First-principles data

AlNi₂Mn in P4/mmm, #123 by vdW-DF2 (remark: doubtful: it includes the strain energy of another functional's geometry) => E_form -0.36 eV per atom [lab value: AlNi2Mn (alloy, Pm-3m): formation enthalpy = -128 kJ/mol (high-temperature direct reaction calorimetry)]
C₁₆H₈N₂ in P1̄, #2, under an applied pressure of 2 GPa by non-SCC DFTB+LJ (tight binding) => calculated direct band gap 1.989 eV